First-principles data

Q: What does the Hubbard-I limit (on PBEsol, with multiplets scaled to measurement) give for CeNiAs in P-6m2?
A: The valency of the f-element ion within the Hubbard-I approximation is 3 and the energy to transfer an electron from the valence band to the f shell (Hubbard-I) is 4.1 eV.

Q: What does r2SCAN give for Cr₂LiO₄ in C2/m, monoclinic (remark: the magnetic order is undecided)?
A: The largest atomic magnetic moment is 2.20 Bohr magnetons, the net magnetization is 0.84 T, the magnitude of the spin polarization at the Fermi level is 100 % and the FM stabilisation energy against the most favourable competing order is 3.4 meV per magnetic atom.

Task: estimate the r2SCAN+U+rVV10 result for TlWCl6 in P42/mmc.
Answer: calculated direct band gap 1.07 eV

Task: estimate the HSE06 result for UO₃H in Pna2₁, orthorhombic.
Answer: calculated energy gap 3.72 eV

Task: estimate the HSEsol result for Y₂BaSe₄ in C2/m, monoclinic.
Answer: magnetization M 0.00 μ_B/atom

Measurements on NdCuS2 (P21/c) find a volume of 19.83 Å³/atom (diffraction).
Task: estimate the r2SCAN result for NdCuS2 in P21/c.
Answer: volume per atom 19.9 Å³/atom

Experimentally, MnPrO3 (Pnma) has a Curie-Weiss temperature of 5 K (antiferromagnetic sample with about 4% Mn4+).
Task: estimate the r2SCAN+U fit to orders result for MnPrO₃ in Pnma, orthorhombic.
Answer: spin-wave bandwidth (total-energy mapping method) 162 meV, Curie-Weiss temperature from energy mapping 615 K and magnon stiffness by total-energy mapping analysis 189 meV Å²

When PbHfO3 (Pbam) is measured, the volume is 14.10 Å³/atom (100 K, diffraction).
Task: estimate the r2SCAN result for PbHfO3 in Pnma.
Answer: volume per atom 15.0 Å³/atom

Task: estimate the r2SCAN result for PbLaCa₂ in P4/mmm, tetragonal.
Answer: ΔHf -0.42 eV atom⁻¹

Task: estimate the r2SCAN result for OsB₅ in P6/mmm, hexagonal.
Answer: magnetization M 0.00 μ_B/atom

Task: estimate the r2SCAN+U result for Fe₅ZnO₈ in F4̄3m, cubic.
Answer: ΔHf -1.67 eV atom⁻¹

Q: What does r2SCAN give for Ti4Se5 in P-1 (no spin)?
A: The ΔHf is -1.21 eV atom⁻¹.

Task: estimate the r2SCAN result for AlLa₃ in Cmcm, orthorhombic.
Answer: volume per atom 32.3 Å³/atom

Task: estimate the r2SCAN result for PdGd₂N₂ in I4/mmm, tetragonal.
Answer: crystallographic density Dx 9.55 g/cm3, E_hull (compound itself excluded from the hull) -29 meV/atom, cohesive energy 5.80 eV atom⁻¹ and total density of states (TDOS) at EF 0.03 per eV per atom

Task: estimate the r2SCAN result for VMnNa₂Br₆ in R3, rhombohedral.
Answer: crystallographic density Dx 3.94 g/cm3 and cohesive energy 3.23 eV atom⁻¹

Q: What does r2SCAN give for Al₂CdSe₄ in R3̄m, rhombohedral?
A: The ΔHf is -0.88 eV atom⁻¹.